Re3B (Cmcm): calculated and measured properties

Band gap. Experiment gives 0 eV (a metal, no gap). Calculations give 0.00 eV with DFT (LDA), 0.00 eV with DFT-PBE, 0.00 eV with DFT-r2SCAN, 0.00 eV with PW91, 0.00 eV with BLYP, 0.00 eV with LAK, 0.00 eV with WC, 0.00 eV with PBE+rVV10L, 0.00 eV with LDA (VWN), 0.00 eV with MS2, 0.00 eV with AM05, 0.00 eV with DFT-PBEsol, 0.00 eV with SCAN and 0.00 eV with rSCAN.

Bulk modulus. Measurements give 409 GPa (high-pressure X-ray diffraction), 393 GPa (synchrotron X-ray diffraction under pressure) and 320 GPa (orthorhombic Re3B, synchrotron powder XRD in diamond anvil cell). Calculations give 272 GPa with PET-MAD, Reuss's bound at 300 K, on a structure that the potential relaxed and DFT didn't, 388 GPa with RPA, on the r2SCAN structure, 381 GPa with r2SCAN, Reuss's bound at 300 K and 350 GPa with PET-OMAD, Reuss's bound at 300 K, on a structure that the potential relaxed and DFT didn't.

Volume. Experiment gives 12.21 Å³/atom (diffraction). Calculations give 12.19 Å³/atom with PBE0, 12.29 Å³/atom with vdW-DF-cx, 12.21 Å³/atom with DFT-PBEsol, 12.62 Å³/atom with revPBE, 12.63 Å³/atom with MACE-MPA-0 (machine-learned potential), 12.31 Å³/atom with DFT-r2SCAN, 12.16 Å³/atom with revPBE+D3, 12.41 Å³/atom with rev-vdW-DF2, 12.21 Å³/atom with PET-OMAD-S (machine-learned potential), 12.38 Å³/atom with vdW-DF3-opt2, 11.87 Å³/atom with HSE06+D3, 12.18 Å³/atom with DFT-HSE06, 12.03 Å³/atom with DFT (LDA) and 12.52 Å³/atom with DFT-PBE.

Density. Experiment gives 19.4 g/cm³. Calculations give 19.2 g/cm³ with DFT-r2SCAN, 18.88 g/cm³ with DFT-PBE and 19.31 g/cm³ with DFT-PBEsol.